Computed values

In3N2P (P3m1), +3% uniaxial strain along [11-20]; SevenNet-0 (machine-learned potential); strain-induced change in total energy 4.182 meV per atom; uniaxial stress σ (positive in tension) 2.358 GPa
ZrNbMoP3 (R3), on the lattice of TaNbMoP3; GGA-PBEsol (remark: without LO-TO splitting); top zone-centre optical mode 429 cm⁻¹
MnGa4 (Im-3m), +2% biaxial strain in the (001) plane; OFR2; electronic density of states near the Fermi level (within about 0.4 eV) 0.309 states/eV per atom; largest atomic spin magnetic moment 1.524 μB [experiment: MnGa4 (Im-3m): ordered moment = 0.8 μB (for Mn, at 1.5 K, by neutron powder diffraction, on a polycrystal)]
ScAgSn (P6₃mc); r²SCAN; electronic density of states near the Fermi level (within about 0.2 eV) 0.201 states/eV per atom; polarization-averaged intraband plasma energy 1.825 eV; ωp (basal plane) 2.050 eV; directionally averaged resistivity–mean free path product 66.99 10⁻¹⁶ Ω m²; in-plane ρλ product 54.96 10⁻¹⁶ Ω m²; ρ0λ along c 119.1 10⁻¹⁶ Ω m²
CdAlPS (R3m); GGA-PBEsol; atomic volume 22.2 Å3/atom
NaTaOCl₄ (C2), -0.8% biaxial strain in the (100) plane; r2SCAN+D3(BJ); minimum optical phonon frequency ω_min at the Γ point (imaginary modes negative) 37.35 cm⁻¹
ordered Na₀.₅Cs₀.₅LaTe₂ (P2/m); r²SCAN; hole conductivity effective mass (directional harmonic mean) 0.519 m0
Ba3Mg3AsP2H3 (R3); HISS; minimum optical phonon frequency ω_min at the Γ point (imaginary modes negative) 69.57 cm⁻¹
ZrTi₂W (P4/mmm); r²SCAN; atomic volume 18.1 Å3/atom
In₃Sn₂ (P3̄m1); MACE-MPA-0 (machine-learned potential); atomic volume 30.0 Å3/atom
SrNiCuGa (R3m); r²SCAN; minimum optical phonon frequency ω_min at the Γ point (imaginary modes negative) 67.67 cm⁻¹
BeHg₃S₄ (I4̄2m); rVV10 (remark: without LO-TO splitting); top zone-centre optical mode 472 cm⁻¹